Simulation summary

Compound, Symmetry, System, Functional, Remark, Result, observed
CsNaAuBi, Ama2, -, DFT (LDA), -, electron effective mass m* 0.20 m₀, -
Li3AgAu2At6, P31m, -, DFT-r2SCAN, -, orientationally averaged effective hole mass (harmonic average) 0.255 m₀; energy relative to the composition-weighted average of LiAgAt2 and LiAuAt2 in their P3m1 forms 2.471 meV/atom, -
Nb4Ni, C2/m, using the Nb4Pd cell parameters, MACE-MPA-0 (machine-learned potential), -, lowest optical phonon frequency at Γ (imaginary shown as negative) 66.85 cm⁻¹, -
PdAl4Si, R-3m, -, rMS-RPBEl, doubtful: it includes the strain energy of another functional's geometry, formation energy -0.3 eV atom⁻¹, -
ZrMo2O8, Pmn21, +2% uniaxial strain along [010], DFT-r2SCAN, -, cell volume per atom 18 Å3/atom, unstrained ZrMo2O8 (Pmn21): volume = 17.87 Å³/atom (diffraction)
Ba2CuO2Cl, R-3m, -, DFT-PBEsol, without LO-TO splitting, top zone-centre optical mode 645 cm⁻¹, -
Ba2SrNa, P4mm, -, DFT-r2SCAN, doubtful, phonon-limited in-plane resistivity ρ_ab at room temperature 52.01 μΩ cm; c-axis electron-phonon resistivity at room temperature 104.4 μΩ cm; dimensionless electron–phonon coupling λ_el-ph 0.270; 300 K electron mean free path 8.246 nm, -
SnGe2SiO8, C2/m, -, DFT-HSE06, -, computed E_g 3.9 eV, -
Li2MgGeS2Se2, C2, -, DFT (LDA), -, cell volume per atom 21 Å3/atom, -
Hf4S2Se5Te, P3m1, -, rVV10, without LO-TO splitting, top zone-centre optical mode 286 cm⁻¹, -
Zn2STe, R3m, -, LC-ωPBE, -, computed E_g 5.9 eV, ZnS0.5Te0.5 (alloy): band gap = 2.36 eV
YV2Ga2, I4/mmm, at a pressure of 15 GPa, WC, -, "near-Fermi-level density of states (DOS, window half-width ≈ 0.2 eV) 0.928 states/eV per atom", -